Formula, Space group, Theory, Remark, Volume [Å³ per atom], observed
Cd2AsP3, "C2, #5", DFT (LDA), -, 21.9, -
YCuOTe, "P3m1, #156", DFT (PBE), -, 21.5, -
In2AsP, P-4m2, GFN1-xTB (tight binding), -, 27.3, -
Ti2HgSn, Pmmm, DFT (PBEsol), -, 18.2, -
K2PbPCl, "Cmmm, #65", DFT (r2SCAN), "doubtful: the k-mesh, or the interpolation on it, may be too coarse", 33.5, -
chalcopyrite MgSiN2, I-42d, r2SCAN+SOC, -, 10.6, -
LiZn3, "P6_3/mmc, #194", PET-OMat-S (machine-learned potential), -, 14.4, -
β-quartz BeF2, -, SevenNet-l3i5+D3(BJ) (machine-learned potential), -, 12.3, volume = 12.43 Å³/atom (diffraction)
TaMo, "Cmmm, #65", PET-OMAD-S (machine-learned potential), -, 16.4, -
Pb2ZrTiO6, I4mm, PBE+U, -, 13.9, -
alpha-WP2, -, MACE-MPA-0 (machine-learned potential), -, 14.9, volume = 14.60 Å³/atom (diffraction)
SnGeSe2, "Cm, #8", MACE-MPA-0 (machine-learned potential), doubtful: it relaxed to a cell whose proportions differ from the given one's by over 8%, 25.0, -
BaCa4, "I4/m, #87", DFT (PBEsol), -, 43.9, -
Zr5C2N3, "C2/m, #12", PET-MAD-S 1.6 (machine-learned potential), -, 12.5, -
Sc2GaN3, "Cmc2_1, #36", PET-OMAD-S (machine-learned potential), -, 12.4, -
Tl2TiF6, "P-3m1, #164", DFT (LDA), -, 14.8, -
Sr4Te3S, Pm-3m, MACE-MPA-0 (machine-learned potential), -, 35.6, -
Co3CuAg2Sn2, "Pmm2, #25", DFT (PBEsol), -, 14.5, -
LiCo3Fe3Ge4, "R3m, #160", PET-OMat-S (machine-learned potential), -, 12.6, -
α-PbO2-type SnO2, Pbcn, CHGNet 0.3.0 (machine-learned potential), -, 12.4, SnO2 (P42/mnm): volume = 11.92 Å³/atom (diffraction)
Cs2CdPbBr6, "P4/mmm, #123", PET-OMat-S (machine-learned potential), -, 39.3, -
w-BN, "P6_3mc, #186", DFT (PBE), -, 6.0, BN (F-43m): volume = 5.91 Å³/atom (diffraction)
Sn2GeSSe5, "Cm, #8", r2SCAN+D3(BJ), -, 24.7, -
RuCo5, "C2/m, #12", PET-OMat-S (machine-learned potential), -, 11.4, -